Simulation summary

At the r2SCAN level, rutile-type zirconia (at 6 GPa) shows a ΔV/V of -2.663 %.
At the PBEsol+SOC level, Zr2Co2Sn (Cmmm) shows a D(E) averaged from about 0.2 eV below to about 0.2 eV above E$_{F}$ of 0.907 states/eV per atom.
At the r2SCAN level, orthorhombic SSc$_{3}$Se$_{2}$ (Immm) (+1% uniaxial strain along [001]) shows a calculated band gap E$_{g}$ of 0.00 eV.
At the r2SCAN level, orthorhombic chromium monoboride (CrB) (Cmcm) (+0.75% shear strain between [001] and [010]) (remark: without LO-TO splitting) shows a top zone-centre optical mode of 836 cm⁻¹.
According to HSE06, hexagonal indium nitride (InN) (P-6m2) (remark: without LO-TO splitting) has a top zone-centre optical mode of 307 cm⁻¹. When InN (F-43m) is measured, the highest zone-centre phonon is 457 cm⁻¹ (film, Raman scattering).
According to HSE03, tetragonal CoPt$_{8}$ (I4/mmm) (+1.5% biaxial strain in the (001) plane, other dimensions held) has a D(E) averaged from about 0.2 eV below to about 0.2 eV above E$_{F}$ of 0.677 states/eV per atom, a spin polarization near E$_{F}$ of -4.49 %, a highest spin magnetic moment among all atomic sites of 2.542 Bohr magnetons, an energy difference ΔE with respect to the unstrained lattice of 10.30 meV atom⁻¹ and a mean in-plane stress σ$_{∥}$ (positive = tensile) of 7.161 GPa.
According to WC, ScPt2In (Fm-3m) (remark: doubtful: it includes the strain energy of another functional's geometry) has a formation energy from the elements of -0.93 eV/atom.
According to HISS, tetragonal GeHf$_{2}$ (I4/mcm) (-2% biaxial strain in the (001) plane) (remark: without LO-TO splitting) has a top zone-centre optical mode of 258 cm⁻¹.
At the rSCAN level, TiCd2 (P6/mmm) shows a cell volume per atom of 19.7 Å³ per atom.
According to r2SCAN, cubic Hg$_{3}$S$_{4}$Sn (P-43m) has a min. optical phonon freq. at Γ (imag. as negative) of 14.33 cm⁻¹.
According to PBEsol+D3, RbCsTe (P4/nmm) has a cell volume per atom of 47.6 Å³ per atom.
At the PBEsol level, monoclinic Pt$_{6}$Sc$_{4}$TiV (C2/m) shows a magnetic moment of 0.24 μB/atom.